We ran PBEsol on tetragonal Tl$_{2}$Zn$_{4}$NbTa in P4/mmm (biaxial ε$_{∥}$ = -1%, (110) plane) and found that its computed E$_{gap}$ is 0.00 eV.

When monoclinic Ni$_{3}$Co$_{5}$Fe$_{2}$ in C2/m is calculated with PBEsol, the computed E$_{gap}$ is 0.00 eV.

We ran r2SCAN on Lu3O in R-3c (on the lattice of Y3O) and found that its computed E$_{gap}$ is 0.00 eV.

When orthorhombic InWO$_{4}$ in Cmmm (uniaxial strain ∥ [010]: -1%) is calculated with HSE06, the computed E$_{gap}$ is 0.00 eV.

We ran HSE06 on trigonal ordered AgCl$_{0.5}$I$_{0.5}$ in P3m1 (uniaxial strain ∥ [11-20]: +1%) and found that its computed E$_{gap}$ is 1.65 eV.

When rhombohedral Al$_{4}$CuIr$_{2}$ in R-3m is calculated with LDA, the computed E$_{gap}$ is 0.00 eV.

When orthorhombic GaMnNO in Pca2$_{1}$ (lattice parameters set to ZnGaNO values) is calculated with r2SCAN, the computed E$_{gap}$ is 0.48 eV.

When Nb5Mn in P4/mmm (+2% uniaxial strain along [100]) is calculated with HSE06, the computed E$_{gap}$ is 0.00 eV.

We ran LDA on Nb6FeRh in Pm-3 and found that its computed E$_{gap}$ is 0.00 eV.

When cubic AlRhRuTi in F-43m is calculated with HSE06, the computed E$_{gap}$ is 0.55 eV.

When triclinic C$_{10}$H$_{8}$N$_{2}$S in P-1 (at 4.5 gigapascals) is calculated with HISS, the computed E$_{gap}$ is 4.05 eV.

When tetragonal CdRb$_{2}$GeSe$_{4}$ in I-4 (lattice parameters set to K$_{2}$CdGeSe$_{4}$ values) is calculated with r2SCAN, the computed E$_{gap}$ is 2.09 eV.

When hexagonal manganese(II) sulfide (MnS) in P6$_{3}$mc (lattice parameters set to MgS values) is calculated with LDA, the computed E$_{gap}$ is 0.00 eV.

We ran vdW-DF on orthorhombic BiAu$_{4}$In$_{2}$Sb in Amm2 (uniaxial strain ∥ [010]: +0.8%) and found that its computed E$_{gap}$ is 0.00 eV.

We ran rVV10 on triclinic C$_{4}$H$_{6}$O$_{2}$Te$_{2}$ in P-1 and found that its computed E$_{gap}$ is 0.85 eV.

When epsilon-indium(III) sulfide (uniaxial strain ∥ [0001]: +1.5%) is calculated with r2SCAN, the computed E$_{gap}$ is 0.94 eV. Experimentally, unstrained In2S3 (beta, tetragonal, I41/amd) has a band gap of 2.0 eV (single crystal, optical absorption).

When cubic FeMnRb$_{2}$C$_{6}$N$_{6}$ in Fm-3m is calculated with mBEEF, the computed E$_{gap}$ is 3.03 eV.

When tetragonal Cr$_{5}$Ta$_{4}$Ti in P4/mmm is calculated with HSE06, the computed E$_{gap}$ is 0.00 eV.

We ran r2SCAN on orthorhombic Ga$_{3}$InPAs$_{3}$ in Pmm2 (lattice parameters set to InGa$_{3}$PSb$_{3}$ values) and found that its computed E$_{gap}$ is 0.00 eV.

When tetragonal CdZnAu$_{2}$Mg$_{4}$Ba$_{2}$ in P4mm is calculated with r2SCAN+rVV10, the computed E$_{gap}$ is 0.00 eV.

When InAlW2O8 in P-3m1 is calculated with EV93, the computed E$_{gap}$ is 4.35 eV.

When orthorhombic stannous oxide (SnO) in Pmn2$_{1}$ (under biaxial strain of -1.5% in the (100) plane, other dimensions fixed) is calculated with rev-vdW-DF2, the computed E$_{gap}$ is 1.34 eV. Experimentally, unstrained SnO (P4/nmm) has a band gap of 0.7 eV (indirect, optical absorption).

We ran HSE06+D3(BJ) on tetragonal XeBr$_{4}$ in I4/m (at 4 gigapascals) and found that its computed E$_{gap}$ is 1.27 eV.

We ran HSE06+D3(BJ) on AuS in Fm-3m and found that its computed E$_{gap}$ is 0.00 eV.

We ran optB88-vdW on trigonal Ge$_{2}$Sb$_{2}$Se$_{5}$ in P-3m1 (uniaxial strain ∥ [1-100]: +1%) and found that its computed E$_{gap}$ is 0.00 eV.

We ran HSE06+D3(BJ) on trigonal Sn$_{4}$NbS$_{6}$Se$_{4}$ in P3m1 and found that its computed E$_{gap}$ is 0.00 eV.

When rhombohedral vanadium disulfide (VS$_{2}$) in R-3m is calculated with rev-vdW-DF2, the computed E$_{gap}$ is 0.00 eV.

We ran LDA on rhombohedral potassium cyanide (KCN) in R3m and found that its computed E$_{gap}$ is 4.46 eV.

When Pb7S5Se2 in C2/m (+3% biaxial strain in the (001) plane, other dimensions held) is calculated with HSE06, the computed E$_{gap}$ is 0.88 eV.

When orthorhombic ZnLu$_{2}$Si$_{2}$ in Immm is calculated with HSE12s+SOC, the computed E$_{gap}$ is 0.00 eV.

When MgPbMo2O8 in I-4 is calculated with DD-RSH-CAM, the computed E$_{gap}$ is 3.97 eV.

When monoclinic CaTe$_{2}$O$_{5}$ in C2/c is calculated with r2SCANh, the computed E$_{gap}$ is 3.84 eV.